Crystal & Space group & Case & Theory & Remark & Result & lab value \\
\hline
VPt$_2$S$_6$ & C2/m & - & rVV10 & - & magnetic moment 0.11 μB per atom & - \\
RaAuSeF & P4/nmm & - & PET-MAD-S 1.6 (machine-learned potential) & without LO-TO splitting & highest zone-center phonon 240 cm⁻¹ & - \\
LaOBr & P4/nmm & pressurized to 1 GPa & r2SCAN meta-GGA & - & change in volume -2.647 % & - \\
NaAlP2SeS5 & P1 & - & PET-MAD-S 1.6+D3(BJ) (machine-learned potential) & - & bulk modulus 29 GPa & - \\
Ca$_2$AsN$_3$ & Cmc2$_1$ & - & DFT (PBEsol) & - & hole mass (harmonic mean over directions) 2.632 m_e; shear modulus (Hill average) 47.66 GPa; Young's modulus (Hill average) 124.7 GPa; highest zone-centre vibration of the computed cell 792.6 cm⁻¹; Poisson's ratio (Hill average) 0.308; longitudinal speed of sound in a polycrystal 6.848 km/s & - \\
CsLiMnTe$_2$ & I-4m2 & -1.6% biaxial strain parallel to (001) & HSE06 hybrid DFT & not the ground state & lowest optical phonon at the zone centre (negative if imaginary) 47.46 cm⁻¹ & - \\
Ga$_2$AlP$_2$As & Imm2 & - & DFT-LDA & - & hole mass (harmonic mean over directions) 0.234 m_e & - \\
Ba$_2$Cu$_3$AgO$_4$ & C2/m & pressurized to 1.5 GPa & DFT (PBEsol) & - & theoretical band gap 1.47 eV & - \\
CsH & P6$_3$/mmc & - & DFT-LDA & - & volume 27.8 Å³ per atom & CsH (Fm-3m): volume = 32.40 Å³/atom (diffraction) \\
AgCu$_4$Sn & F-43m & - & HSE06 hybrid DFT & - & formation energy 0.00 eV per atom & - \\
TiPtSi & F-43m & +1% biaxial strain parallel to (110) & r2SCAN meta-GGA & - & density 8.796 g/cm³; mean distance to the nearest neighbour 2.543 Å; shortest distance from Ti to its first shell of neighbours 2.545 Å; longest distance from Ti to its first shell of neighbours 2.559 Å; strain normal to the (110) plane -0.816 % & - \\
SrMgTl$_2$Cl$_6$ & R-3 & - & HSE06 hybrid DFT & doubtful & hole mass (harmonic mean over directions) 3.227 m_e & - \\
RbCdTlCl$_6$ & P312 & at the lattice parameters of CsCdTlCl$_6$ & r2SCAN meta-GGA & - & lowest optical phonon at the zone centre (negative if imaginary) 41.79 cm⁻¹ & - \\
ordered Sn$_{0.5}$Ge$_{0.5}$O & P4mm & under biaxial strain of -4.5% in the (001) plane, other dimensions fixed & HSE06 hybrid DFT & - & theoretical smallest direct gap 2.466 eV & - \\
thortveitite (Sc$_2$Si$_2$O$_7$) & C2/m & +3% biaxial strain parallel to (100) & r2SCAN meta-GGA & - & mean in-plane stress, positive in tension 7.849 GPa & - \\
Mg$_2$NiPd & Fm-3m & at the lattice parameters of Mg$_2$NiCu & DFT (PBEsol) & - & magnetic moment 0.00 μB per atom & - \\
Pb$_3$CdS$_4$ & R-3m & - & HSE06 hybrid DFT & - & density 7.195 g/cm³; mean distance to the nearest neighbour 2.896 Å; lattice constant a 4.128 Å; lattice constant c 40.45 Å; mean distance from the Cd site to its 6 nearest neighbours 2.787 Å & - \\
Ag$_2$CdSiTe$_4$ & I-42m & - & PBEsol+D3(BJ) & - & electron effective mass 0.05 electron masses & - \\
RbKS$_5$ & Cm & - & r2SCAN meta-GGA & - & shortest distance from Rb to its first shell of neighbours 3.346 Å; longest distance from Rb to its first shell of neighbours 3.749 Å & - \\
ZrTiSi2 & Pmc21 & - & DFT-LDA & - & volume 15.7 Å³ per atom & - \\
Al$_3$Tl$_2$P$_3$S$_3$ & Pm & - & HSE06 hybrid DFT & - & volume 23.8 Å³ per atom & - \\
Cu₂ZnGeS₃Te & Cm & +1.5% shear deformation between [001] and [010] & HSE06 hybrid DFT & - & lowest optical phonon at the zone centre (negative if imaginary) 71.46 cm⁻¹ & - \\
MgTe & R3m & - & MACE-MPA-0 (machine-learned potential) & - & volume 34.4 Å³ per atom & MgTe (P63mc): volume = 32.42 Å³/atom (diffraction) \\
LiCa$_2$PO & P4/mmm & - & PBEsol+D3 & - & volume 16.6 Å³ per atom & - \\